Computed values

According to SevenNet-0 (machine-learned potential), orthorhombic TlGaSTe [Fmmm, No. 69] has a volume of 28 Å³ per atom.
As measured, RbCl (Fm-3m) has a volume of 35.63 Å³/atom (diffraction). According to DFT-PBE, B1 RbCl has a volume of 38 Å³ per atom.
At the DFT (LDA) level, hexagonal WSeTe [P-6m2, No. 187] shows a volume of 22 Å³ per atom.
According to SevenNet-l3i5 (machine-learned potential), trigonal As2GaAlN4 [P3m1, No. 156] (remark: doubtful: it relaxed to a cell whose proportions differ from the given one's by over 8%) has a volume of 13 Å³ per atom.
At the MACE-MPA-0 (machine-learned potential) level, orthorhombic YAl2N3 [Cmcm, No. 63] shows a volume of 11 Å³ per atom.
At the SCAN level, Cd2SeS [P-4m2] shows a volume of 27 Å³ per atom.
At the DFT (LDA) level, Tl4Cl3Br [Pmmm] shows a volume of 26 Å³ per atom.
According to PET-OMat-S (machine-learned potential), Ba2LaVO6 [I4/m] has a volume of 16 Å³ per atom.
When unstrained TaSe2 (P63/mmc) is measured, the volume is 21.58 Å³/atom (diffraction). At the PBE+D3(BJ) level, hexagonal TaSe2 [P63/mmc, No. 194] (-0.75% biaxial strain in the (0001) plane) shows a volume of 21 Å³ per atom.
At the MACE-MPA-0 (machine-learned potential) level, Ni2Pt2GeSi3 [Pm] (-1.6% uniaxial strain along [010]) shows a volume of 14 Å³ per atom.
At the RPBE level, rhombohedral ScInO3 [R3c, No. 161] (-0.5% biaxial strain in the (10-10) plane) shows a volume of 13 Å³ per atom.
At the DFT-PBE level, GaAl2N2P [P21] (+2% uniaxial strain along [100]) shows a volume of 14 Å³ per atom.
At the DFT (LDA) level, hexagonal Pt6Ge2Si [P-62m, No. 189] shows a volume of 15 Å³ per atom.
At the MACE-MPA-0+D3(BJ) (machine-learned potential) level, hexagonal Ga2TeS [P-6m2, No. 187] (+1.5% biaxial strain in the (0001) plane) shows a volume of 26 Å³ per atom.
Experimentally, YSb (Fm-3m) has a volume of 29.28 Å³/atom (diffraction). At the PET-OMat-S (machine-learned potential) level, rock-salt YSb [Fm-3m] shows a volume of 30 Å³ per atom.
At the PW91 level, tetragonal Ti4O5 [I4/m, No. 87] (at 6 GPa) shows a volume of 10 Å³ per atom.
At the PET-OMAD-S+D3(BJ) (machine-learned potential) level, SnSSe [Cm] (-2.4% biaxial strain in the (100) plane) shows a volume of 22 Å³ per atom.
At the rigid-ion Morse (force field) level, MgZnSn2O6 [Pm] shows a volume of 12 Å³ per atom.
In the lab, K2Sn2O3 (R-3m) shows a volume of 21.28 Å³/atom (diffraction). At the WC level, cubic K2Sn2O3 shows a volume of 20 Å³ per atom.
At the PBE+D3(BJ) level, monoclinic ZrPtP2Br2 [Pm, No. 6] shows a volume of 22 Å³ per atom.
At the PET-OMat-S (machine-learned potential) level, hexagonal Mo3InTe3 [P63/m, No. 176] (+1% biaxial strain in the (11-20) plane) shows a volume of 27 Å³ per atom.
At the DFT-PBEsol level, cubic YB6 [Pm-3m, No. 221] (+0.75% biaxial strain in the (111) plane) shows a volume of 10 Å³ per atom.
At the PET-MAD-S 1.6 (machine-learned potential) level, monoclinic Mg3Al2N4 [C2/c, No. 15] (-1.5% biaxial strain in the (010) plane) shows a volume of 11 Å³ per atom.
According to MACE-MPA-0 (machine-learned potential), AlInMnNi [P4/mmm] (+3% biaxial strain in the (001) plane) has a volume of 15 Å³ per atom.
At the DFT-PBEsol level, triclinic Sc3Al2InN6 [P1, No. 1] (Cm order) shows a volume of 11 Å³ per atom.
According to PET-OMat-S+D3(BJ) (machine-learned potential), Ga4SeS3 [P3m1] has a volume of 22 Å³ per atom.
At the DFT-PBE level, monoclinic Hf2Zr3Se10 [C2/m, No. 12] shows a volume of 22 Å³ per atom.
At the DFT (LDA) level, CsAsCl4 [Cmmm] shows a volume of 32 Å³ per atom.
According to DFT (LDA), rhombohedral Nb2CN [R-3m, No. 166] has a volume of 11 Å³ per atom.
In the lab, BaSiN2 (Cmce) shows a volume of 15.09 Å³/atom (150 K, diffraction). According to PBE+D3(BJ), trigonal BaSiN2 [P3m1, No. 156] has a volume of 16 Å³ per atom.
According to DFT-r2SCAN, monoclinic Ba2Sb2O5 [P21/c, No. 14] (-1% biaxial strain in the (001) plane) has a volume of 18 Å³ per atom.
At the DFT-r2SCAN level, monoclinic GeSb2S2Te2 [Cm, No. 8] shows a volume of 31 Å³ per atom.